Simulation summary

According to DFT (PBEsol), Ni3Co3Mn2 (space group Pmm2, #25) has a volume of 10.4 Å³/atom.

According to DFT (PBE), ordered Hf0.25Zr0.25Ti0.5W2 (space group P3m1, #156) (-2.4% (0001) biaxial strain) has a volume of 17.5 Å³/atom.

At the r2SCAN meta-GGA level, HfWO5 (space group Pm) (+1.2% uniaxial strain along [001]) shows a volume of 13.7 Å³/atom.

According to CHGNet 0.3.0 (machine-learned potential), ordered Hf0.25Ti0.75O2 (space group Cmmm, #65) (-1.5% (010) biaxial strain) has a volume of 10.9 Å³/atom.

At the AM05 level, Sc3InN4 (space group R-3m) shows a volume of 11.5 Å³/atom.

According to PET-MAD-S 1.6 (machine-learned potential), SnGeSi5C5 (space group Cm, #8) (-1% (001) biaxial strain) has a volume of 17.0 Å³/atom.

According to SevenNet-0 (machine-learned potential), Al5Cu2NiRh2 (space group C2/m, #12) (+1.6% [010] uniaxial strain) has a volume of 14.2 Å³/atom.

At the r2SCAN meta-GGA level, TiPbO3 (space group Pm-3m, #221) (P = 20 GPa) shows a volume of 11.2 Å³/atom. Measurements on TiPbO3 (P4mm) at ambient pressure find a volume of 12.62 Å³/atom (298 K, diffraction).

At the DFT (PBEsol) level, P2O3 (space group P4_2/mcm, #132) shows a volume of 10.7 Å³/atom. Measurements on P2O3 (P21/m) find a volume of 16.60 Å³/atom (diffraction).

According to DFT (PBEsol), Sn2In2Cu (space group C2/c, #15) (-0.5% (100) biaxial strain) has a volume of 22.7 Å³/atom.

According to DFT (PBE), NdNi4Tl2In2 (space group P63/mmc) has a volume of 19.0 Å³/atom.

According to DFT (PBEsol), ordered In0.75Ga0.25P (space group Cm, #8) has a volume of 24.0 Å³/atom.

According to PET-OMat-S (machine-learned potential), Ga2Al2SnO8 (space group C2/m) (+2% biaxial strain in the (100) plane) has a volume of 11.8 Å³/atom.

At the optB88-vdW level, ZnGeS2 (space group P4mm) shows a volume of 21.8 Å³/atom.

At the PET-OMAD-S+D3(BJ) (machine-learned potential) level, Cd2ZnBr6 (space group P-3m1) shows a volume of 25.6 Å³/atom.

According to SCAN, simple cubic Sn has a volume of 28.4 Å³/atom. In the lab, Sn (I41/amd) shows a volume of 27.05 Å³/atom (diffraction).

At the DFT (PBEsol) level, Al5In2As7 (space group I-4m2, #119) (-1.5% (110) biaxial strain) shows a volume of 23.9 Å³/atom.

At the PBE+U level, V2Sr3O6 (space group C2/m, #12) shows a volume of 14.6 Å³/atom.

At the DFT (PBEsol) level, ordered Ta0.5Nb0.5Mo (space group C2/m, #12) shows a volume of 16.3 Å³/atom.

According to DFT (PBEsol), Al2GeGa5 (space group P3m1, #156) has a volume of 22.0 Å³/atom.

According to DFT (PBEsol), MnNb4C2S4 (space group P2/m, #10) (+1% [100] uniaxial strain) has a volume of 13.9 Å³/atom.

According to r2SCAN meta-GGA, ordered Li2CdSn0.5Ge0.5S4 (space group Pm, #6) (P = 0.5 GPa) has a volume of 21.8 Å³/atom.

At the SevenNet-l3i5+D3(BJ) (machine-learned potential) level, Y6TaNbO14 (space group C2/m) shows a volume of 13.3 Å³/atom.

At the r2SCAN meta-GGA level, ordered Co2Hf0.5Zr0.5Si2 (space group Cmmm, #65) shows a volume of 13.2 Å³/atom.